DFT results

Formula & Symmetry & Case & Theory & Remark & Result & experiment \\
\hline
Hf3Rh2PdAl3 & P-62m & -1% biaxial strain in the (0001) plane & LAK & - & DOS near E_F (about ±0.2 eV) 0.407 states/eV per atom & - \\
AlMo3 & Immm & - & r2SCAN & - & ρ 8.489 g cm⁻³; average nearest-neighbor distance 2.656 angstrom; lattice parameter a 3.177 angstrom; unit-cell edge length b 4.410 angstrom; c-axis lattice parameter 8.791 angstrom; Mo-site bond distance averaged over the first neighbor shell 2.848 angstrom & AlMo3 (Pm-3n): density = 8.2 g/cm³ \\
C8H20Cu2I2N4S4 & P-1 & at 0.5 GPa & r²SCAN+D3(BJ) & - & average volume per atom 11.6 Å³ per atom & C8H20Cu2I2N4S4 (P-1) at ambient pressure: volume = 12.75 Å³/atom (296 K, diffraction) \\
La3Pd2 & I4/mmm & - & HSE06 & doubtful: it relaxed to a cell whose proportions differ from the given one's by over 8% & lowest Γ-point phonon frequency excluding acoustic modes (imaginary reported as negative) 36.61 cm^-1 & - \\